DFT results

Crystal; Symmetry; Method; Volume [Å³ per atom]; measured
Rh3Pd2; R-3m, #166; r2SCAN+rVV10; 14.0; -
PbBiVO5; C2/m, #12; r²SCAN; 15.2; -
Fe2CoAl; Immm; r²SCAN; 11.9; -
Cd5Se4S; Imm2, #44; r2SCAN+rVV10; 27.7; -
CeNi; Cmcm, #63; r²SCAN; 20.5; -
pyrochlore Yb2V2O7; -; r²SCAN; 11.1; -
SrRh2Al10; Cmcm, #63; r²SCAN; 16.5; -
Ca2PdGa7; P-4m2; r²SCAN; 19.3; -
BaSn3; P63/mmc, #194; r²SCAN; 32.3; volume 30.93 Å³/atom (120 K, diffraction)
Bi2Te; P-3m1, #164; r2SCAN+D4; 35.4; -
HoTaC2; R-3m, #166; GGA-PBEsol; 12.7; -
Ca2Ga6O11; Pnnm, #58; PBE0; 12.3; -
GaAl4Sb5; I-4; r²SCAN; 29.3; -
Tb3Mn2Co7; R-3m, #166; r²SCAN; 15.1; -
ν-DyBO3; -; r2SCAN0; 10.9; -
K2PdS2; Immm, #71; r2SCAN+rVV10; 23.6; -
V3GeC; Cmcm, #63; r²SCAN; 11.9; -
SrCaPb; Pnma; HSE; 36.1; volume 35.84 Å³/atom (diffraction)
TiS3; P21/m; r2SCAN+D4; 18.7; volume 18.12 Å³/atom (293 K, diffraction)
La2N; R-3m, #166; LDA; 24.6; -
ZrHg; P4/mmm, #123; r²SCAN; 21.4; volume 20.65 Å³/atom (diffraction)
NbV2S; I-42m, #121; r²SCAN; 13.9; -
Sr2Rh5B4; Fmmm, #69; r²SCAN; 14.3; volume 14.64 Å³/atom (diffraction)
Hf5Sn3C; P63/mcm, #193; r²SCAN; 19.4; -